Calculated properties

formula & symmetry & system & functional & remark & result & experiment \\
\hline
CoGa$_{3}$ intermetallic & P4$_{2}$/mnm & - & RPBE & - & local spin moment on Co 0.00 μB & - \\
alpha-AlO(OH) & - & - & r2SCAN+D4 & - & K$_{0}$ 160 GPa & bulk modulus 145.3 GPa (ultrasonics by Haussühl) \\
TaMn2 & P63/mmc & - & BLYP & - & volume per atom 13.7 A^3/atom & volume 13.26 Å³/atom (diffraction) \\
spinel CdFe2O4 & Fd-3m & on the r2SCAN+U structure & mBJ & - & computed electronic band gap 2.43 eV & band gap 2.3 eV (n-type) \\
La5Ge3 & P63/mcm & - & AM05 & - & lattice constant a 8.926 Å; cell length c 6.772 Å & a = 8.946, c = 6.893 Å (polycrystal, powder X-ray diffraction) \\
potassium gadolinium fluoride (K$_{3}$GdF$_{6}$) & P2$_{1}$/c & - & DFT-PBE & - & computed electronic band gap 4.55 eV & - \\
Cs2AgBiCl6 double perovskite & Fm-3m & - & revPBE & - & computed electronic band gap 2.04 eV & band gap 2.77 eV (elpasolite (double perovskite), powder, indirect) \\
spinel CdSc$_{2}$S$_{4}$ & - & - & r2SCAN+D4 & - & computed direct band gap 1.34 eV & optical gap 2.3 eV (spinel, optical absorption) \\
honeycomb Li$_{2}$IrO$_{3}$ & - & - & vdW-DF-cx & - & volume per atom 9.1 A^3/atom & - \\
BaCuSF & P4/nmm & - & r2SCAN0 & - & formation energy from the elements -2.42 eV atom⁻¹ & - \\
skutterudite CoAs3 & Im-3 & - & optB88-vdW & - & volume per atom 17.7 A^3/atom & volume 17.26 Å³/atom (diffraction) \\
RuSe2 & Pa-3 & - & r2SCANh & - & computed electronic band gap 1.23 eV & band gap 0.9 eV \\
Pd & Fm$\bar{3}$m & - & B3LYP & - & local spin moment on Pd 0.48 μB & - \\
sphalerite-type CdTe & - & - & r2SCAN, corrected for spin-orbit coupling & - & formation energy from the elements -0.56 eV atom⁻¹ & formation enthalpy -22.1 kcal/mol (zincblende) \\
C15 HfZn2 & Fd-3m & - & revPBE+D3 & - & formation energy from the elements -0.25 eV atom⁻¹ & - \\
ceria (CeO$_{2}$) & - & - & r2SCANh & - & maximum phonon frequency at Γ with the non-analytical term correction 570 1/cm; longitudinal optical phonon frequency at the Γ point 570 1/cm & zone-centre LO phonon 585 cm⁻¹ (F1u mode) \\
Pb$_{2}$VO$_{2}$(SeO$_{3}$)$_{2}$Cl & P2$_{1}$ & - & HSE06+D3 & - & computed electronic band gap 2.52 eV & Pb2VO2(SeO3)2Cl (monoclinic): band gap 2.41 eV \\
sulvanite Cu$_{3}$NbS$_{4}$ & P$\bar{4}$3m & - & hybrid DFT (HSE06) & - & formation energy from the elements -0.74 eV atom⁻¹ & - \\
γ-TiAl & - & - & rev-vdW-DF2 & - & K$_{0}$ 117 GPa & TiAl (γ, P4/mmm): bulk modulus 111 GPa \\
NaCl-type RbI & - & at the r2SCAN+rVV10 geometry & RPA & - & K$_{0}$ 13 GPa & bulk modulus 10.6 GPa (rocksalt, 293 K) \\
hexagonal CrH & P63/mmc & - & optB86b-vdW & - & formation energy from the elements -0.02 eV atom⁻¹ & formation enthalpy -6 kJ/mol (298 to 423 K) \\
BaMn2Sb2 & I4/mmm & - & SCAN & - & volume per atom 27.6 A^3/atom & - \\
orthorhombic CaBr$_{2}$ & - & - & r2SCAN-L & - & lattice constant a 6.542 Å; lattice parameter b 6.914 Å; cell length c 4.311 Å & a = 6.584, b = 6.871, c = 4.342 Å (diffraction, on the paper's own axes) \\
KIO4 & I41/a & - & PBE0 & - & volume per atom 17.9 A^3/atom & volume 17.49 Å³/atom (diffraction) \\
CoGa2O4 & Imma & - & PBE0 & - & formation energy from the elements -1.86 eV atom⁻¹ & - \\
BaCuSeF & P4/nmm & - & r2SCAN0 & - & computed direct band gap 3.52 eV & band gap 3.0 eV (P4/nmm, 298 K, bulk, undoped) \\
cobalt silicide (Co$_{2}$Si) & Pnma & - & BLYP & - & formation energy from the elements -0.24 eV atom⁻¹ & formation enthalpy -115 kJ/mol, or -0.399 eV/atom (298 K) \\
InPS$_{4}$ & I$\bar{4}$ & at the r²SCAN equilibrium geometry & hybrid DFT (HSE06) & - & computed electronic band gap 3.51 eV & band gap 3.44 eV \\
Ag$_{7}$PbP$_{3}$S$_{12}$ & P2$_{1}$/c & at the r²SCAN equilibrium geometry & r2SCAN0 & it relaxed far from the starting structure & computed direct band gap 3.57 eV & - \\
RbBO$_{2}$ & R$\bar{3}$c & - & DFT-PBE & - & lattice constant a 13.298 Å; cell length c 8.046 Å & a = 13.157, c = 7.743 Å (293 K, diffraction) \\
spinel Co$_{3}$O$_{4}$ & - & - & hybrid DFT (HSE06) & the highest polar mode's & long-wavelength transverse optical (TO) phonon frequency 684 1/cm & - \\
marcasite-type RuSb$_{2}$ & Pnnm & at the r²SCAN equilibrium geometry & r2SCAN0 & - & computed electronic band gap 1.26 eV & band gap 0.29 eV (orthorhombic marcasite-type, single crystal, electrical resistivity) \\